Calculated properties

With DFT (PBE), we obtain for hexagonal WO3 in P6/mmm a lattice constant a of 7.433 Å, a lattice constant c of 3.821 Å, a density of 6.317 g/cm³, a mean distance to the nearest neighbour of 1.912 Å and a shortest distance between two atoms of 1.911 Å. Experimentally, WO3 (P6/mmm) has a = 7.298, c = 3.899 Å (diffraction). Experimentally, WO3 (P21/c) has a density of 7.16 g/cm³ (specific gravity). Calculations on the (001) O2 Ti1 surface in Pnma, No. 62 (thickness t = 9.0 Å) with DFT (PBE) yield an ionization energy of 6.56 eV. Experimentally, O2 Ti1 (P42/mnm) has an ionisation energy of 7.36 eV (single crystal, (001) face, photoelectron spectroscopy). Calculations on a (001) film of ScAu2 (about 13 Å thick) with DFT (r2SCAN) yield a density of states within about 0.2 eV of the Fermi level of 0.625 states/eV per atom. With DFT (PBE), we obtain for Ti3Nb3Al2C4 in P3m1 a density of states within about 0.4 eV of the Fermi level of 0.337 states/eV per atom. Calculations on Zn2Ga3AlO8 in R-3m with SevenNet-l3i5+D3(BJ) (machine-learned potential) yield a volume of 10.3 Å³/atom. Calculations on a neutral Te-on-Zn antisite in ZnGe2SiTe2 in R3m (24-atom cell) with PBE+D3(BJ) yield a density of states within about 0.4 eV of the Fermi level of 0.234 states/eV per atom. With DFT (PBE), we obtain for Co2 Fe1 Se4 in C2/m, No. 12 a volume of 16.6 Å³/atom. With PBE+D3(BJ), we obtain for Ga1 In1 Se2 in P6₃mc, No. 186 (biaxially strained by -1.5% in the (0001) plane) a theoretical widest gap near the Fermi level of 0.703 eV and a theoretical gap between filled and empty levels of 0.703 eV.